Task: estimate the r²SCAN result for hafnium tantalum tungsten carbide (HfTa2W2C5) (Imm2, #44).
Answer: volume 11 Å³/atom

Q: What does PET-OMat-S (machine-learned potential) give for the Rb-Au-Cd compound RbAu4Cd6 (P-6m2, #187)?
A: The volume is 24 Å³/atom.

Q: What does PBEsol give for Ta6AuPd (Pm-3)?
A: The density is 16.82 g/cm³, the mean distance to the nearest neighbour is 2.642 Å, the lattice constant a is 5.157 Å and the mean distance from the Pd site to its 12 nearest neighbours is 2.879 Å.

Task: estimate the PBE result for β-Y2Si2O7 (C2/m) (+1.6% biaxial strain in the (100) plane).
Answer: volume 14 Å³/atom
Measurements on unstrained Y2Si2O7 (C2/m) find a volume of 12.92 Å³/atom (280 K, diffraction).

Q: What does PBE+D3(BJ) give for rock-salt SnSb (Fm-3m) (+2.4% biaxial strain in the (001) plane)?
A: The lowest optical phonon at the zone centre (negative if imaginary) is 47.84 cm⁻¹.

Q: What does PBE+U give for rubidium barium manganese oxide (RbBaMnO3) (Cmce, #64)?
A: The lattice constant a is 6.019 Å, the lattice constant b is 11.67 Å and the lattice constant c is 13.13 Å.

Task: estimate the r²SCAN result for ordered CdS0.2Se0.6Te0.2 (Imm2, #44).
Answer: density 5.431 g/cm³, mean distance to the nearest neighbour 2.650 Å, lattice constant a 4.372 Å, lattice constant b 4.373 Å, lattice constant c 30.66 Å and mean distance from the Cd site to its 4 nearest neighbours 2.672 Å

Task: estimate the PBE+D3(BJ) result for W4Se5Te3 (Cm) (+3.6% shear strain between [100] and [010]).
Answer: energy relative to the unstrained cell 2.381 meV/atom and shear stress 0.958 GPa

Q: What does PBE give for CoBa2S2Br2 (I4/mmm, #139) (spin-polarized, FM)?
A: The lattice constant a is 4.648 Å, the lattice constant c is 18.11 Å, the density is 4.732 g/cm³ and the mean distance to the nearest neighbour is 2.876 Å.

Q: What does optB88-vdW give for inverse perovskite Ba3PbO (Pm-3m)?
A: The computed band gap is 0.0 eV.

Task: estimate the r²SCAN result for the Pd-Au-Bi compound PdAuBi8 (C222, #21) ((100)-plane biaxial strain: -1%).
Answer: lattice constant a 6.739 Å, lattice constant b 12.73 Å, lattice constant c 6.756 Å, density 11.32 g/cm³, mean distance to the nearest neighbour 2.938 Å and shortest distance from Au to its first shell of neighbours 2.980 Å

Task: estimate the PW91 result for europium iron oxide (Eu3FeO) (Pm-3m, #221) (remark: doubtful).
Answer: density of states within about 0.2 eV of the Fermi level 1.831 states/eV per atom and spin polarisation near the Fermi level -32.78 %